Crystal, Space group, System, measured, Theory, Remark, Result
tungsten germanide WGe2, No. 139, +2.4% biaxial strain in the (110) plane, -, r2SCAN meta-GGA, -, atomic volume 15.7 Å³/atom
Ag4NiPtSe4, Cm, on the lattice of Na4NiPtSe4, -, r2SCAN meta-GGA, doubtful: the gap is so narrow that the bands may be crossed or inverted, computed smallest valence-to-conduction band gap at the same k-point 0.639 eV
Ta4W5 intermetallic, No. 139, -, -, DFT (PBEsol), -, atomic volume 16.4 Å³/atom
lithium cadmium silicide Li2CdSi, No. 225, -, -, SevenNet-0 (machine-learned potential), -, atomic volume 15.9 Å³/atom
Ti3Ru2Cu intermetallic, No. 123, -, -, rSCAN, -, electronic DOS in a window of about ±0.4 eV centered on the Fermi energy 0.645 states/eV per atom
Ti3Ni2Cu intermetallic, No. 164, -, -, WC, doubtful: it includes the strain energy of another functional's geometry, enthalpy of formation -0.28 eV atom⁻¹
ordered In0.75Ga0.25TaO4, No. 5, on the lattice of In3GaV4O16, -, LDA+U, -, reciprocal of the direction-averaged inverse hole effective mass 2.173 m_e
lutetium zirconium nitride LuZrN2, No. 123, -, -, AM05, -, lowest zone-center optical phonon frequency (negative if imaginary) 177.9 cm-1
WOBr4, No. 79, -0.75% biaxial strain in the (001) plane, -, rev-vdW-DF2, -, reciprocal of the direction-averaged inverse hole effective mass 0.656 m_e; total energy per atom referenced to zero strain 0.379 meV per atom; avg. in-plane stress (+ = tension) -0.242 GPa
Ti2ZrSe2Te4, No. 156, -1.6% biaxial strain in the (0001) plane, -, rVV10, -, electronic DOS in a window of about ±0.2 eV centered on the Fermi energy 0.725 states/eV per atom; total energy per atom referenced to zero strain 4.443 meV per atom; avg. in-plane stress (+ = tension) -1.395 GPa
P2Se3, P-3m1, -, -, HSE06+D3(BJ), -, enthalpy of formation 0.08 eV atom⁻¹
W, Im-3m, "-1.5% uniaxial strain along [110], other dimensions held", "unstrained W (Im-3m): band gap 0 eV (a metal, no gap)", HSE06 hybrid DFT, -, computed band gap 0.00 eV